{"compound": "PbO", "system": "sheet, +0.5% uniaxial strain along a shortest lattice vector", "method": "r²SCAN", "energy relative to the unstrained cell [meV/atom]": 0.096, "uniaxial stress, positive in tension [N/m]": 0.238}
{"compound": "Al4Ni2IrRu", "space_group": "R-3m", "method": "r²SCAN", "density of states within about 0.2 eV of the Fermi level [states/eV per atom]": 0.529}
{"compound": "Janus SnSSe", "space_group": "P3m1", "method": "PET-MAD-S 1.6+D3(BJ) (machine-learned potential)", "elastic constant C44 [GPa]": 10.04}
{"compound": "β-GaInO3", "system": "+1.6% biaxial strain in the (001) plane", "method": "GGA-PBEsol", "energy relative to the unstrained cell [meV/atom]": 5.014, "mean in-plane stress, positive in tension [GPa]": 4.268}
{"compound": "TiGe2O6", "space_group": "C2", "system": "-1.5% uniaxial strain along [001]", "method": "GGA-PBEsol", "electron effective mass [electron masses]": 1.30}
{"compound": "spinel magnesium orthogermanate", "system": "-1% biaxial strain in the (110) plane", "method": "GGA-PBEsol", "lowest optical phonon at the zone centre (negative if imaginary) [cm⁻¹]": 203.6, "mean electronic relative permittivity": 3.364, "long-wavelength refractive index (mean over directions)": 1.834, "experiment": "unstrained Mg2GeO4 (Fd-3m): refractive index 1.769 (powder, at 589 nm, grain immersion in white light)"}
{"compound": "CuMg5O6", "space_group": "Cmmm", "method": "BLYP", "magnetic moment [μB per atom]": 0.00}
{"compound": "ScNaI4", "system": "atomically thin sheet", "method": "GGA-PBEsol", "electron affinity [eV]": 4.57}
{"compound": "zinc-blende ZnSe", "system": "+3% biaxial strain in the (001) plane", "method": "HSE06@PBE", "calculated band gap [eV]": 2.12, "experiment": "unstrained ZnSe (cubic, F-43m): band gap 2.67 eV (300 K)"}
{"compound": "SnGeS2", "space_group": "Cc", "method": "rev-vdW-DF2", "electron effective mass [electron masses]": 0.25}
{"compound": "zinc-blende cadmium telluride", "system": "+4.5% shear strain between [110] and [001]", "method": "MS2", "calculated smallest direct gap [eV]": 0.895, "experiment": "unstrained CdTe (F-43m): band gap 1.45 eV (bulk)"}
{"compound": "SnGeSi2O8", "space_group": "Pmmm", "method": "HSE06@PBE", "calculated smallest direct gap [eV]": 4.361}
{"compound": "Mn2NiAgSb2", "space_group": "R3m", "method": "PET-OMat-S (machine-learned potential)", "bulk modulus [GPa]": 84}
{"compound": "Zn4SSe3", "space_group": "Cm", "method": "HSE06@PBE", "calculated band gap [eV]": 2.55}
{"compound": "Zn2Na2SiSe", "space_group": "P4mm", "system": "-1.5% biaxial strain in the (001) plane", "method": "GGA-PBEsol", "remark": "doubtful: the gap is so narrow that the bands may be crossed or inverted", "calculated band gap [eV]": 0.09}
{"compound": "PtIr7", "space_group": "Cmmm", "method": "r²SCAN", "longest distance from Pt to its first shell of neighbours [Å]": 2.740}
{"compound": "Al2GaInP3As", "space_group": "Amm2", "system": "Amm2 order with 100% unlike pairs", "method": "PET-MAD-S 1.6 (machine-learned potential)", "energy relative to the Pmm2 order [meV/atom]": -1.375}
{"compound": "Ni2PtCo", "space_group": "Pmmm", "method": "GGA-PBEsol", "density of states within about 0.2 eV of the Fermi level [states/eV per atom]": 1.234, "mean Fermi velocity [10⁵ m/s]": 2.575, "spin polarisation near the Fermi level [%]": -65.72, "largest spin moment on one atom [μB]": 1.789, "Drude plasma energy (mean over directions) [eV]": 5.858, "resistivity times mean free path, ρλ (mean over directions) [10⁻¹⁶ Ω m²]": 6.490}
{"compound": "HfZr3O8", "space_group": "C222", "method": "GGA-PBEsol", "remark": "doubtful: it includes the strain energy of another functional's geometry", "formation energy [eV per atom]": -3.54}
{"compound": "CdRbSb", "space_group": "P4/nmm", "method": "LDA", "lowest optical phonon at the zone centre (negative if imaginary) [cm⁻¹]": 36.55}
{"compound": "WMoAs2I2", "space_group": "P-6m2", "method": "r²SCAN", "density of states within about 0.2 eV of the Fermi level [states/eV per atom]": 1.025}
{"compound": "rutile tungsten dioxide", "space_group": "P4_2/mnm", "method": "r²SCAN", "volume [Å³ per atom]": 11.0, "experiment": "WO2 (P21/c): volume 11.09 Å³/atom (diffraction)"}
{"compound": "zinc-blende indium(III) arsenide", "space_group": "F-43m", "method": "SevenNet-l3i5 (machine-learned potential)", "volume [Å³ per atom]": 29.7, "experiment": "volume 27.79 Å³/atom (diffraction)"}
{"compound": "AlCuCo", "space_group": "P3m1", "method": "PET-OMat-S (machine-learned potential)", "elastic constant C44 [GPa]": 54.45, "Poisson's ratio (Hill average)": 0.324, "longitudinal speed of sound in a polycrystal [km/s]": 5.508, "transverse speed of sound in a polycrystal [km/s]": 2.809, "elastic Debye temperature [K]": 404.9}